Within r²SCAN, a neutral Ga vacancy in InGaO3 (space group R3c) (40-atom cell) is found to have a total magnetization of the cell of 3 μ_B and a highest spin magnetic moment among all atomic sites of 0.522 μ_B.
GeSiN$_2$O (space group Cc, no. 9) was studied in GGA-PBE, where its static k value equals 6.9.
Within PET-OMat-S (machine-learned potential), K2Na4MnCl8 (space group I4/mmm) is found to have an atomic volume of 27.7 Å³/atom.
Within r²SCAN, the (11-20) surface of GaAl2As3 (space group P3m1) (4.0 Å film) is found to have an avg. NN distance r$_{NN}$ of 2.385 Å, a vertical distance between the film's topmost and bottommost nuclei of 2.457 Å and a min. internuclear distance of 2.382 Å.
the CoNiAl$_2$(100) surface (space group I4/mmm, no. 139) (6.1 Å film) was studied in GGA-PBE, where its calculated band-gap energy equals 0.00 eV.
Within r²SCAN, Ga$_3$Al$_3$As$_2$Sb$_4$ (space group Cm, no. 8) (remark: doubtful: it includes the strain energy of another functional's geometry) is found to have a formation enthalpy of -0.31 eV atom⁻¹.
RhCoAs (space group Pnma, no. 62) was studied in GGA-PBE, where its atomic volume equals 13.2 Å³/atom. Experimentally, RhCoAs (Pnma) has a volume of 12.99 Å³/atom (diffraction).
Within r2SCAN+D3(BJ), Zr$_3$TiSe$_8$ (space group Pmm2, no. 25) is found to have a lattice parameter a of 3.729 Å, a length of lattice vector b of 10.57 Å, a lattice parameter c of 7.924 Å, a calculated density of 5.067 g/cm^3, an avg. NN distance r$_{NN}$ of 2.562 Å and a mean interlayer d-spacing of 7.925 Å.